Simulation summary

Q: What does r2SCAN+rVV10 give for NaTl2InF6 (Fm-3m, #225)?
A: The atomic volume is 15.8 Å^3/atom.

Q: What does DFT-r2SCAN give for MgSn2F6 (Pmn2_1, #31)?
A: The atomic volume is 15.4 Å^3/atom.

Task: estimate the DFT-r2SCAN result for La2MgAg2 (P4/mbm, #127).
Answer: atomic volume 27.8 Å^3/atom

Task: estimate the r2SCAN+rVV10 result for CaBi2Te4 (R-3m, #166).
Answer: atomic volume 34.2 Å^3/atom

Task: estimate the r2SCAN+U result for MnWCl5 (P2).
Answer: atomic volume 27.1 Å^3/atom

Q: What does r2SCAN+rVV10 give for EuHPO4 (P2_1/m, #11)?
A: The atomic volume is 11.8 Å^3/atom.

Task: estimate the DFT-r2SCAN result for WCrSi (Cmcm).
Answer: atomic volume 12.8 Å^3/atom

Task: estimate the DFT-r2SCAN result for ordered NiSb1.5As1.5 (R-3, #148).
Answer: atomic volume 21.1 Å^3/atom

Q: What does DFT-r2SCAN give for tetragonal FeSi2?
A: The atomic volume is 12.2 Å^3/atom.
Experimentally, it has a volume of 12.88 Å³/atom (diffraction).

Q: What does DFT-r2SCAN give for Y3Pt4Ge4 (Immm, #71)?
A: The atomic volume is 18.6 Å^3/atom.

Q: What does DFT-r2SCAN give for Sr2MnRuO6 (P4/mcc, #124)?
A: The atomic volume is 11.7 Å^3/atom.

Task: estimate the r2SCAN+D3 result for Na2LuSbTe4 (P2/m).
Answer: atomic volume 30.4 Å^3/atom

Q: What does DFT-PBE give for Mo4PtB4 (P-4m2, #115)?
A: The atomic volume is 11.0 Å^3/atom.

Task: estimate the r2SCAN+rVV10 result for RbFeCl3 (Amm2).
Answer: atomic volume 24.4 Å^3/atom

Q: What does DFT-PBE give for PrRu2Ga2B (P4/mmm)?
A: The atomic volume is 16.5 Å^3/atom.

Task: estimate the DFT-r2SCAN result for ScNi5 (P6/mmm, #191).
Answer: atomic volume 12.5 Å^3/atom
Experimentally, it has a volume of 12.34 Å³/atom (diffraction).

Q: What does DFT-r2SCAN give for Ba3Cu2Mn4S8 (C2/m, #12)?
A: The atomic volume is 23.3 Å^3/atom.

Q: What does DFT-r2SCAN give for Li2TiGe2O7 (C2/c, #15)?
A: The atomic volume is 10.6 Å^3/atom.

Task: estimate the HSEsol result for ordered K1.25Na0.75S (Pm, #6).
Answer: atomic volume 25.7 Å^3/atom

Q: What does r2SCAN+D4 give for S4O7F8 (P1, #1)?
A: The atomic volume is 14.4 Å^3/atom.

Task: estimate the r2SCAN+rVV10 result for LuAlCl6 (Pnn2, #34).
Answer: atomic volume 23.4 Å^3/atom

Q: What does r2SCAN+U give for Ba3Fe2O7 (P3m1, #156)?
A: The atomic volume is 17.0 Å^3/atom.

Q: What does r2SCAN+rVV10 give for PbMgBr4 (P2/c, #13)?
A: The atomic volume is 29.7 Å^3/atom.

Task: estimate the DFT-r2SCAN result for RbCu2Br3 (Cmcm, #63).
Answer: atomic volume 28.5 Å^3/atom